orthorhombic Al3B5N8 (Pmm2, no. 25), at 3 GPa; PBE0@PBE; calculated energy gap 5.02 eV
trigonal lanthanum oxyselenide (La2O2Se) (P-3m1, no. 164), +2% [0001] uniaxial strain, lateral dimensions fixed; LDA; calculated minimum direct band gap 2.222 eV
monoclinic lanthanum scandate (LaScO3) (P2_1/m, no. 11), fixed LaYO3 cell; mBJ; calculated minimum direct band gap 4.821 eV; vs measured: unstrained LaScO3 (Pnma): band gap = 6.0 eV (onset of optical conductivity)
tetragonal Cs2ZrF4Br2 (P4/mmm, no. 123), -1% strain applied along the [001] axis; SCAN; density of states at the Fermi level 0.432 states/eV per atom
trigonal titanium disulfide (TiS2) (P-3m1, no. 164); PBE+D3(BJ); density of electronic states g(E) within roughly 0.2 eV on either side of the Fermi level 0.179 states/eV per atom; mean Fermi velocity ⟨vF⟩ 3.311 10⁵ m/s; Hill-averaged shear modulus GH 36.73 GPa; polycrystalline Young's modulus (Hill) 87.78 GPa; c11 148.9 GPa; c12 29.17 GPa
AlB4N3Sb2 (Cm); PBEsol+D3(BJ); density of electronic states g(E) within roughly 0.2 eV on either side of the Fermi level 0.084 states/eV per atom
1T-titanium diselenide (P-3m1, no. 164), +1% isotropic strain within the (0001) plane; LDA; density of electronic states g(E) within roughly 0.2 eV on either side of the Fermi level 0.322 states/eV per atom; mean Fermi velocity ⟨vF⟩ 4.044 10⁵ m/s
monoclinic NiCrPO5 (C2/c, no. 15); r2SCAN; largest on-site spin moment 2.820 μB
delta-MoN (P63mc), -1% biaxial strain in the (0001) plane; PBE; density of electronic states g(E) within roughly 0.4 eV on either side of the Fermi level 0.417 states/eV per atom; ΔE vs. the undeformed cell 4.213 meV/atom; average in-plane stress (tensile positive) -6.235 GPa
trigonal Ti4Nb2CN (P-3m1, no. 164); r2SCAN+rVV10; density of electronic states g(E) within roughly 0.2 eV on either side of the Fermi level 0.928 states/eV per atom
GeSnSSe3, sheet; HSE06 (remark: doubtful); E_vac − E_VBM 6.44 eV
cubic TaGe (F-43m, no. 216); r2SCAN; density of electronic states g(E) within roughly 0.2 eV on either side of the Fermi level 0.689 states/eV per atom; mean Fermi velocity ⟨vF⟩ 4.349 10⁵ m/s
orthorhombic NbNH (Pmn2_1, no. 31); PBEsol; formation energy per atom -0.61 eV per atom
CuNiSb2 (P-3m1); PBE; formation energy per atom -0.15 eV per atom
tetragonal Ba2TiSnO6 (P4/mmm, no. 123), +1.5% isotropic strain within the (110) plane; rigid-ion Morse (force field); volume 13.6 Å³/atom
monoclinic IrPtNi2Si4 (Pm, no. 6), -2% isotropic strain within the (100) plane; PBE; volume 13.4 Å³/atom